## SnTa3 in P6_3/mmc
PBEsol results
volume: 18.4 Å³ per atom
expt.: SnTa3 (Pm-3n): volume 18.36 Å³/atom (diffraction)

## half-Heusler zirconium nickel stannide
PBE results
bulk modulus: 126 GPa

## AlBNP in P-6m2, +2% biaxial strain in the (0001) plane, other dimensions held
PBE+D3(BJ) results
calculated band gap: 0.15 eV

## B3P2Sb in P3m1
PET-OMat-S (machine-learned potential) results
volume: 13.9 Å³ per atom

## Ti2VSe3Te3 in P3m1
rSCAN results
magnetic moment: 0.13 μB per atom

## indium trifluoride in Pm-3m, -2.4% biaxial strain in the (001) plane
r2SCAN results
density: 4.186 g/cm³
mean distance to the nearest neighbour: 2.038 Å
shortest distance from In to its first shell of neighbours: 2.023 Å
longest distance from In to its first shell of neighbours: 2.083 Å
strain normal to the (001) plane: 0.516 %
expt.: unstrained InF3 (hexagonal, R-3c): density 4.39 g/cm³ (298 K)

## SiO2 in P1, +1% biaxial strain in the (001) plane
non-SCC DFTB (tight binding) results
volume: 16.3 Å³ per atom
expt.: unstrained SiO2 (P1): volume 14.74 Å³/atom (diffraction)

## SnMg2GeO6 in R3
revPBE+D3(BJ) results
elastic Debye temperature: 617.6 K

## SnSi9C2 in Cm, -1% uniaxial strain along [010]
PBEsol results
remark: doubtful
energy relative to the unstrained cell: 0.807 meV/atom

## Ta3Hf2V3C8 in Pm, +3% biaxial strain in the (100) plane
r2SCAN+rVV10 results
calculated band gap: 0.00 eV

## Sn4S3Se5 in Cm, -4.5% biaxial strain in the (010) plane
GW (G₀W₀@PBE) results
remark: doubtful
calculated band gap: 0.49 eV

## YGaN2 in P4/mmm
PBE+SOC results
calculated band gap: 0.00 eV

## CuBiTe2 in R3m
PBE results
lattice constant a: 4.467 Å
lattice constant c: 23.32 Å
density: 6.522 g/cm³
mean distance to the nearest neighbour: 2.743 Å
shortest distance from Cu to its first shell of neighbours: 2.596 Å
longest distance from Cu to its first shell of neighbours: 2.718 Å

## Bi2Sb2Se3Te3 in Cm
r2SCAN+D3(BJ) results
remark: doubtful: it includes the strain energy of another functional's geometry
formation energy: -0.20 eV per atom

## titanium(IV) oxide in Pnma
Buckingham (force field) results
remark: doubtful: it relaxed to a cell whose proportions differ from the given one's by over 8%
volume: 17.2 Å³ per atom
expt.: TiO2 (P42/mnm): volume 10.41 Å³/atom (diffraction)

## H2PbAlO2F3 in P-1, -2.4% biaxial strain in the (001) plane
CHGNet 0.3.0 (machine-learned potential) results
energy relative to the unstrained cell: 3.597 meV/atom
mean in-plane stress, positive in tension: -2.272 GPa